Task: estimate the HSE06 hybrid DFT result for MgGa2SeS2Te in P1.
Answer: theoretical Eg (direct) 2.866 eV

Task: estimate the HSE06 hybrid DFT result for AuRbO2 in C2/m, no. 12.
Answer: theoretical electronic band gap 2.95 eV

Q: What does DFT (PBEsol) give for ZnHf2N in R-3m, no. 166 (biaxial ε∥ = +1.2%, (0001) plane)?
A: The volume is 15.3 A^3/atom.

Task: estimate the r2SCAN meta-GGA result for Ga2In3N4As in R3m, no. 160 (+2.25% [0001] uniaxial strain, lateral dimensions fixed).
Answer: average DOS within approximately ±0.2 eV of the Fermi level 0.052 states/eV per atom, E(ε) − E(0) 5.738 meV/atom and applied uniaxial stress (σ > 0 for tension) 5.118 GPa

Q: What does PET-OMat-S (machine-learned potential) give for Ga7NSb6 in R3m, no. 160?
A: The E_form is 0.02 eV atom⁻¹.

Task: estimate the DFT-LDA result for CdMnSe2 in R-3m, no. 166 (with the lattice vectors of MnHgSe2).
Answer: net magnetization 0.70 μB/atom

Task: estimate the DFT (PBEsol) result for HfZnO3 in R-3, no. 148.
Answer: lowest optical phonon frequency at Γ (imaginary shown as negative) 107.2 cm⁻¹, mean electronic dielectric constant ε∞ 4.774, Tr(κL)/3 at room temperature 4.454 W m⁻¹ K⁻¹, κL (⊥ c, 300 K) 4.698 W m⁻¹ K⁻¹, phonon thermal conductivity along the c-axis at room temperature 3.966 W m⁻¹ K⁻¹ and κl,avg (300 K, no isotope scattering) 4.468 W m⁻¹ K⁻¹

Q: What does MACE-MPA-0 (machine-learned potential) give for MgCsN3O6 in R3, no. 146?
A: The bulk modulus is 31 GPa.

Q: What does r2SCAN meta-GGA give for RuRb2Br6 in Fm-3m, no. 225?
A: The density ρ is 4.343 g/cm^3, the mean nearest-neighbour distance is 2.764 Å, the unit-cell edge length a is 10.47 Å and the average distance from the Rb site to its 12 nearest neighbors is 3.705 Å.

Q: What does r2SCAN0 give for In6NP4As in R3, no. 146 (biaxial ε∥ = +1%, (0001) plane)?
A: The theoretical Eg (direct) is 1.317 eV.

Q: What does DFT (PBEsol) give for SnSiO4 in Cmmm (+1% biaxial strain in the (010) plane)?
A: The E(ε) − E(0) is 4.193 meV/atom and the mean in-plane normal stress in the tension-positive convention is 6.910 GPa.

Task: estimate the DFT (PBEsol) result for In2Mg6N in P4/mmm, no. 123.
Answer: lowest optical phonon frequency at Γ (imaginary shown as negative) 81.36 cm⁻¹, e-ph resistivity at room temperature (I ∥ ab) 11.94 micro-ohm cm, phonon-limited resistivity along the c axis at room temperature 16.62 micro-ohm cm, λep 0.341 and average distance an electron travels between collisions at room temperature 11.82 nm

Q: What does OFR2 give for GaAgCa2 in Fm-3m, no. 225?
A: The average DOS within approximately ±0.2 eV of the Fermi level is 0.627 states/eV per atom and the mean carrier speed at the Fermi energy is 6.425 10⁵ m/s.

Task: estimate the BEEF-vdW result for Sn5Ge2Si3 in Imm2, no. 44.
Answer: E_form 0.14 eV atom⁻¹

Task: estimate the r2SCAN+D3(BJ)-ATM result for KYS2 in R-3m (+2% biaxial strain in the (11-20) plane).
Answer: volume 26.3 A^3/atom
In experiments on unstrained KYS2 (R-3m), the volume is 25.54 Å³/atom (293 K, diffraction).

Q: What does DFT-LDA give for Ga2Al3N5 in R3m?
A: The theoretical electronic band gap is 2.92 eV.
In experiments on Al0.6Ga0.4N (alloy, wurtzite, P63mc), the band gap is 4.72 eV (film, 295 K, optical transmission).